compound  symmetry  system  method  remark  result  observed
C2Br4  P21/c  at 2 GPa  HSE06+D3  -  atomic volume 24.0 Å3/atom  -
MgZr2ScRu2  I4mm  -  TPSS  doubtful: it includes the strain energy of another functional's geometry  ΔH_f -0.40 eV/atom  -
ordered InP₀.₅As₀.₅  P4̄m2  -  HSE06  -  calculated minimum direct band gap 0.634 eV  -
Cu₂Sn₂Te₃  P2₁/c  at 1 GPa  HSE06  -  calculated E_g 0.00 eV  -
C₂HCl₅  Pnma  +2.4% uniaxial strain along [001]  r²SCAN+D3(BJ)  -  m_e* 1.75 mₑ  -
cubic K2SnCl6  Fm-3m  -  r²SCAN  -  atomic volume 27.8 Å3/atom  volume 27.64 Å³/atom (diffraction)
γ-WO₃  -  +1% biaxial strain in the (010) plane  PBEsol  -  atomic volume 13.9 Å3/atom  unstrained WO3 (P21/c): volume 13.24 Å³/atom (diffraction)
LiCuSe  P63/mmc  -  LDA  doubtful: it relaxed to a cell whose proportions differ from the given one's by over 8%  arithmetic mean of the Voigt and Reuss shear moduli 19.13 GPa; Young's modulus E in the Hill approximation 51.83 GPa; second-order elastic constant C11 143.9 GPa; second-order elastic constant C12 101.1 GPa; second-order elastic constant C13 36.58 GPa; second-order elastic constant C33 43.84 GPa  -
BiNb₂Te₃  P3̄m1  -  rev-vdW-DF2  -  electronic density of states near the Fermi level (within about 0.4 eV) 0.864 states/eV per atom  -
PdGeTe₄  P2/m  -  r²SCAN+D3(BJ)  -  atomic volume 26.4 Å3/atom  -
Ca3In2O6  I4/mmm  -  HSE06  -  calculated E_g 2.36 eV  -
KLaO₂  P6₃/mmc  -  PBEsol  -  atomic volume 18.2 Å3/atom  KLaO2 (R-3m): volume 18.49 Å³/atom (diffraction)